[HISS] Ca4Ir2InGaN2 (space group I4/mmm): calculated Eg = 0.00 eV
[BLYP] Ba3InO (space group Pm-3m), biaxially strained by +2% in the (001) plane: calculated Eg = 0.00 eV
[WC] HfZrRh2Sb2 (space group R3m): calculated Eg = 1.15 eV
[LDA] MgTi2Zr (space group P4mm): calculated Eg = 0.00 eV
[HSE06] LuScCu2O2S2 (space group P4mm): calculated Eg = 2.53 eV
[r2SCAN] YNi2P2 (space group P-3m1): calculated Eg = 0.00 eV
[PBEsol+U] GdNi2 (space group Fd-3m): calculated Eg = 0.00 eV
[PBEsol] CaMg7O8 (space group P3m1): calculated Eg = 3.25 eV
[HSE06] GeSiC (space group Cm): calculated Eg = 0.00 eV
[DD-RSH-CAM] S (space group C2221): calculated Eg = 3.46 eV; vs experimental value: S (Fddd): band gap 2.5 eV
[sX-LDA] TiGeO4 (space group Pmma), (2+2) SL: calculated Eg = 3.85 eV
[HSE06] Co2Cd2Ge (space group P-3m1): calculated Eg = 0.00 eV
[HSE06] V5Al (space group Cmmm), at 15 GPa: calculated Eg = 0.00 eV
[HSE06] RuPt2 (space group I4/mmm): calculated Eg = 0.00 eV
[DD-PBE0] ordered Sn0.5Ge0.5S2 (space group P2_1): calculated Eg = 3.22 eV
[LDA] CaMg5P4 (space group P-3m1): calculated Eg = 1.07 eV
[B3LYP] MoVSe4 (space group P-6m2): calculated Eg = 0.89 eV
[PBE0-1/3] ordered GaP0.4Sb0.6 (space group R3m): calculated Eg = 1.18 eV; vs experimental value: GaP0.4Sb0.6 (alloy, zinc blende, F-43m): band gap 1.04 eV (film, 300 K, spectroscopic ellipsometry)
[CAM-B3LYP] YIn2AlN4 (space group I-4): calculated Eg = 5.19 eV
[HSE06] ScAuGe (space group F-43m), uniaxially strained by +1.6% along [111], zero transverse strain: calculated Eg = 0.44 eV
[HISS+SOC] MgB2GeO6 (space group R-3): calculated Eg = 7.64 eV
[HSE06] SrCuSi (space group I4_1md): calculated Eg = 0.00 eV
[HISS] LaCeIr2Ga6 (space group Amm2): calculated Eg = 0.00 eV
[TPSSh] LuCuSe2 (space group Pnma): calculated Eg = 1.99 eV